Calculated properties

[DFT-LDA] CaF2-type NiSi₂: atomic volume = 12.7 A^3/atom; vs measured: volume 13.17 Å³/atom (diffraction)
[rev-vdW-DF2] tetragonal SnZnO₂ (P4/nmm): atomic volume = 15.1 A^3/atom
[SevenNet-l3i5 (machine-learned potential)] rhombohedral Li₂Sn₂C₃ (R3m): atomic volume = 14.1 A^3/atom
[MACE-MPA-0 (machine-learned potential)] tetragonal Sr₂BiNbO₆ (P4/mmm): atomic volume = 15.6 A^3/atom
[vdW-DF2] 2H-WTe2 (P63/mmc), -4.5% biaxial strain in the (0001) plane: atomic volume = 27.9 A^3/atom
[PET-OMAD-S (machine-learned potential)] monoclinic HfSi₂O₆ (C2), biaxially strained by +0.8% in the (001) plane: atomic volume = 15.7 A^3/atom
[DFT (PBE)] Na2TaNbO6 (R3): atomic volume = 12.3 A^3/atom
[PET-MAD-S 1.6+D3(BJ) (machine-learned potential)] rhombohedral BaTiO₃, biaxially strained by +1.5% in the (0001) plane: atomic volume = 13.2 A^3/atom; vs measured: unstrained BaTiO3 (R3m): volume 12.84 Å³/atom (diffraction)